- fcc Pt, 5 GPa: WC volume 15 Å^3/atom [experiment: Pt (Fm-3m) at ambient pressure: volume 15.09 Å³/atom (diffraction)]
- ordered In0.5Al0.5N (Pmc21): DFT-PBEsol density 5.527 g/cm3, mean nearest-neighbour (NN) spacing 1.958 Å, lattice parameter a 3.295 Å, b-axis length 5.760 Å, lattice parameter c 5.376 Å, average distance from the In site to its 4 nearest neighbors 2.151 Å
- MgO (Fm-3m), +2.4% biaxial strain in the (001) plane: WC computed electronic band gap 4.3 eV [experiment: unstrained MgO (Fm-3m): band gap 7.8 eV (direct)]
- hcp Y (P63/mmc): DFT-PBE near-Fermi-level density of states (DOS, window half-width ≈ 0.2 eV) 1.995 states/eV per atom, mean Fermi speed 2.558 10⁵ m/s
- B32 AlLi: DFT (r2SCAN) electron-phonon resistivity at 300 K 39 μΩ-cm [experiment: resistivity 27 μΩ cm (295 K)]
- Al2InP3 (I-4m2): HSE06@PBE computed smallest direct gap 2.527 eV
- β-tin Si: DFT-PBEsol density 3.107 g/cm3, mean nearest-neighbour (NN) spacing 2.488 Å, lattice parameter a 4.802 Å, lattice parameter c 2.604 Å, min. NN distance for Si 2.488 Å [experiment: Si (phase not stated): density 2.33 g/cm³ (77 K)]
- cubic SeZn, 4 GPa: DFT (LDA) computed smallest direct gap 1.503 eV [experiment: SeZn (F-43m): band gap 2.7 eV (p-type)]
- LaSi2 (I4/mmm): SCAN computed electronic band gap 0.0 eV [experiment: LaSi2 (tetragonal, I41/amd): band gap 0 eV (a metal, no gap)]
- Al2InN3 (I-4m2), (001) in-plane biaxial strain of -4.5%: HSE06@PBE computed smallest direct gap 2.964 eV
- zinc-blende GaP (F-43m), 1 GPa: DFT-PBEsol reciprocal of the direction-averaged inverse hole effective mass 0.211 m₀ [experiment: GaP (F-43m) at ambient pressure: hole mass 0.6 m_e (single value)]
- delta-AuSn (P63/mmc), +3% biaxial strain in the (11-20) plane, other dimensions held: DFT-PBEsol total EPC strength λ 0.541, electron MFP at 300 K 9.367 nm